triclinic LaAu$_{5}$S$_{4}$ in P$\bar{1}$ by r2SCAN -> static ε$_{r}$ 18.5
orthorhombic CrVO4 in Cmcm by r2SCAN+U and HSE06 -> ω$_{LO}$,max 1017 cm^-1
norbergite-type Fe$_{3}$BO$_{6}$ by r2SCAN+U -> average volume per atom 9.6 Å³ per atom [experimental value: volume = 9.57 Å³/atom (diffraction)]
monoclinic Ba$_{2}$Zr$_{3}$O$_{8}$ in C2/m, temperature: 300 K by r2SCAN -> cubic anharmonic force as a percentage of the harmonic force at classical thermal displacements 15, Γ$_{4ph}$ as a percentage of Γ$_{total}$ for heat-carrying phonons 4, coherence contribution to lattice thermal conductivity in percent 7
orthorhombic LiB$_{13}$C$_{2}$ in Imma, free holes by r2SCAN + SOC -> 900 K Seebeck coefficient when doped to 1e+18 carriers per cubic centimeter 706 μV K⁻¹, 900 K Seebeck coefficient when doped to 1e+19 carriers per cubic centimeter 508 μV K⁻¹, 900 K Seebeck coefficient when doped to 1e+20 carriers per cubic centimeter 316 μV K⁻¹, 900 K Seebeck coefficient when doped to 1e+21 carriers per cubic centimeter 167 μV K⁻¹
tetragonal AgAlSiO$_{4}$ in I$\bar{4}$ by r2SCAN -> rms displacement of O along c at 298 K 0.107 angstrom, u$_{rms}$,⊥c(O, 298 K) 0.095 angstrom
monoclinic AuSiAs in C2 by r2SCAN -> centre of the most intense infrared absorption band 367 cm^-1, integrated IR intensity (strongest peak) 114 km/mol, total integrated IR intensity 330 km/mol, ω$_{LO}$,max 434 cm^-1
orthorhombic ScGa$_{2}$ in Imma by r2SCAN -> superconducting pairing gap 0.065 meV, London penetration depth λ$_{L}$ 54 nm, coherence length 1100 nm, Sommerfeld constant γ including the electron-phonon factor (1 + λ) 5.4 mJ/(K² mol of formula units), density of states at the Fermi level for both spins 0.54 per eV per atom, plasma frequency 4.4 eV
orthorhombic Cu$_{2}$HgSiS$_{4}$ in Pmn2$_{1}$, free carriers (electrons) by r2SCAN + SOC (remark: The undoped crystal's own electrons and holes change the coefficient by 10 μV/K or more up to 10¹⁸ per cm³ at 900 K, and the second set's often at heavier doping and lower temperature too. Those values hang on the gap, and on giving electrons and holes the same relaxation time. r2SCAN usually makes a gap too narrow. HSE06 gives these bands a gap of 1.64 eV) -> 300 K Seebeck coefficient when doped to 1e+18 carriers per cubic centimeter -299 μV K⁻¹, 300 K Seebeck coefficient when doped to 1e+19 carriers per cubic centimeter -128 μV K⁻¹, 300 K Seebeck coefficient when doped to 1e+20 carriers per cubic centimeter -40 μV K⁻¹
monoclinic CaMoF$_{5}$ in C2/c by r2SCAN+U -> specific heat c$_{v}$ at 298 K 0.645 J/(g K)
orthorhombic AgFeF$_{4}$ in Cmcm by r2SCAN+U -> Fe–F nearest-neighbor distance 1.90 angstrom, Ag–F nearest-neighbor distance 2.49 angstrom
orthorhombic ZnAlON in Pmc2$_{1}$ by r2SCAN + SOC -> ratio of a-axis electrical conductivity to relaxation time at 900 K without doping 0.00061 ×10¹⁸ per Ω m s, intrinsic σ/τ along b at 900 K 0.00035 ×10¹⁸ per Ω m s, undoped electrical conductivity over relaxation time along the c axis at 900 K 0.00037 ×10¹⁸ per Ω m s
tetragonal BaSnN$_{2}$ in I$\bar{4}$2d by r2SCAN -> single-crystal elastic constant C11 197 GPa, single-crystal elastic constant C12 64.3 GPa, single-crystal elastic constant C13 67.9 GPa, single-crystal elastic constant C33 82.3 GPa, single-crystal elastic constant C44 45.2 GPa, single-crystal elastic constant C66 16.3 GPa
orthorhombic SrCa$_{2}$Se$_{3}$ in Immm by r2SCAN and r2SCAN+rVV10 -> static ε$_{r}$ 10.9
half-Heusler GdPdBi by r2SCAN+rVV10 -> single-axis rms displacement u$_{rms}$ (Gd, 298 K) 0.079 angstrom, single-axis rms displacement u$_{rms}$ (Pd, 298 K) 0.091 angstrom, single-axis rms displacement u$_{rms}$ (Bi, 298 K) 0.078 angstrom
hexagonal DyCdGa in P$\bar{6}$2m by r2SCAN -> plasma energy ħω_p along a 1.2 eV, plasma frequency ω$_{p}$ along c 2.5 eV
tetragonal KNaLaTaO$_{5}$ in P4/nmm, temperature: 300 K by r2SCAN -> phonon thermal conductivity 2.6 W m⁻¹ K⁻¹, κ$_{L}$ (isotopically pure) 2.6 W m⁻¹ K⁻¹, κ$_{lat}$ (grain size 100 nm) 2.0 W m⁻¹ K⁻¹, lattice thermal diffusivity 1.2 mm²/s, volumetric heat capacity at constant volume 2.19 MJ/(m³ K), heat-capacity-weighted anharmonic phonon linewidth as a percentage of frequency 3.6
cubic CaTa$_{2}$O$_{6}$ (calcium metatantalate) in Pm$\bar{3}$, free carriers (electrons) by r2SCAN + SOC -> maximum S²σ/τ at 300 K 11 ×10¹⁰ W/(m K² s), maximum S²σ/τ at 600 K 37 ×10¹⁰ W/(m K² s), maximum S²σ/τ at 900 K 70 ×10¹⁰ W/(m K² s)
β-hafnium nitride chloride, free carriers (electrons) by r2SCAN + SOC -> 600 K Seebeck coefficient when doped to 1e+18 carriers per cubic centimeter -657 μV K⁻¹, 600 K Seebeck coefficient when doped to 1e+19 carriers per cubic centimeter -459 μV K⁻¹, 600 K Seebeck coefficient when doped to 1e+20 carriers per cubic centimeter -260 μV K⁻¹, 600 K Seebeck coefficient when doped to 1e+21 carriers per cubic centimeter -75 μV K⁻¹
Ru2NbAl in Fm-3m by r2SCAN + SOC (remark: The undoped crystal's own electrons and holes change the coefficient by 10 μV/K or more up to 10²⁰ per cm³ at 300 K, up to 10²⁰ at 600 K and up to 10²⁰ at 900 K, and the second set's often at heavier doping and lower temperature too. Those values hang on the overlap, and on giving electrons and holes the same relaxation time. HSE06 gives these bands a gap of 0.19 eV) -> intrinsic σ/τ at 300 K 16 ×10¹⁸ per Ω m s, intrinsic σ/τ at 600 K 20 ×10¹⁸ per Ω m s, intrinsic σ/τ at 900 K 26 ×10¹⁸ per Ω m s
anorpiment (arsenic trisulfide), temperature: 300 K by r2SCAN+rVV10 -> frequency below which phonons contribute 50% of κ$_{L}$ in 100 nm grains 38 cm^-1, frequency below which phonons contribute 90% of κ$_{L}$ in 100 nm grains 151 cm^-1
orthorhombic BaIn$_{2}$O$_{4}$ in Pnma, temperature: 600 K by r2SCAN -> lattice thermal conductivity along the a axis 2.7 W m⁻¹ K⁻¹, κ$_{L}$ along b 4.5 W m⁻¹ K⁻¹, c-axis phonon thermal conductivity k$_{ph}$ 2.2 W m⁻¹ K⁻¹
tetragonal ScPd$_{6}$Sb in P4/mmm by PBEsol + SOC -> electron-phonon resistivity at 300 K 28.0 uOhm cm
luzonite-type In$_{0.25}$Ga$_{0.75}$As by r2SCAN+rVV10 and r2SCAN -> maximum longitudinal piezoelectric modulus e 0.21 C m⁻², largest longitudinal piezoelectric modulus d 2.0 pC/N, maximum shear piezoelectric charge constant 3.4 pC/N, absolute hydrostatic piezoelectric constant d$_{h}$ 0.0 pC/N, piezoelectric voltage constant g$_{33}$ maximized over crystal orientation 15.5 mV m/N, square of the maximum thickness-mode electromechanical coupling factor 0.2 %
orthorhombic LaZnInS$_{3}$ in Pnma, temperature: 300 K by r2SCAN -> upper cut-off frequency enclosing 50% of the integrated spectral thermal conductivity κ(ω) 30 cm^-1, upper cut-off frequency enclosing 90% of the integrated spectral thermal conductivity κ(ω) 134 cm^-1
Na6P4O10·4H2O in P-1 by r2SCAN -> centre of the most intense infrared absorption band 3584 cm^-1, integrated IR intensity (strongest peak) 3836 km/mol, total integrated IR intensity 20766 km/mol, ω$_{LO}$,max 3615 cm^-1
orthorhombic AgBiSCl$_{2}$ in Cmcm by HSE06 + SOC -> n$_{i}$(900 K) 1.1e+16 cm⁻³
monoclinic ZnWO$_{4}$ (zinc tungstate) in C2/c, free carriers (electrons) by r2SCAN + SOC -> 600 K Seebeck coefficient when doped to 1e+18 carriers per cubic centimeter -765 μV K⁻¹, 600 K Seebeck coefficient when doped to 1e+19 carriers per cubic centimeter -566 μV K⁻¹, 600 K Seebeck coefficient when doped to 1e+20 carriers per cubic centimeter -369 μV K⁻¹, 600 K Seebeck coefficient when doped to 1e+21 carriers per cubic centimeter -177 μV K⁻¹
LaGaTiO5 in C2/c, electrons by r2SCAN + SOC -> 600 K Seebeck coefficient when doped to 1e+18 carriers per cubic centimeter -762 μV K⁻¹, 600 K Seebeck coefficient when doped to 1e+19 carriers per cubic centimeter -564 μV K⁻¹, 600 K Seebeck coefficient when doped to 1e+20 carriers per cubic centimeter -371 μV K⁻¹, 600 K Seebeck coefficient when doped to 1e+21 carriers per cubic centimeter -199 μV K⁻¹
ABW-type RbAlSiO$_{4}$ by r2SCAN -> index of refraction for a-polarized light 1.543, refractive index for light polarized along the b axis 1.543, refractive index for polarisation parallel to the c-axis 1.548 [experimental value: refractive index = 1.53 (at 589 nm, in the basal plane), refractive index = 1.526 (at 589 nm, along c)]
monoclinic MgBe$_{2}$S$_{3}$ in Cc by r2SCAN -> maximum longitudinal piezoelectric modulus e 0.12 C m⁻², largest longitudinal piezoelectric modulus d 1.3 pC/N, maximum shear piezoelectric charge constant 2.2 pC/N, absolute hydrostatic piezoelectric constant d$_{h}$ 0.5 pC/N, piezoelectric voltage constant g$_{33}$ maximized over crystal orientation 19.6 mV m/N, square of the maximum thickness-mode electromechanical coupling factor 0.2 %
orthorhombic Rb$_{3}$AuGe$_{4}$ in Pmmn by r2SCAN -> single-axis rms displacement u$_{rms}$ (Rb, 0 K) 0.061 angstrom, single-axis rms displacement u$_{rms}$ (Au, 0 K) 0.041 angstrom, single-axis rms displacement u$_{rms}$ (Ge, 0 K) 0.051 angstrom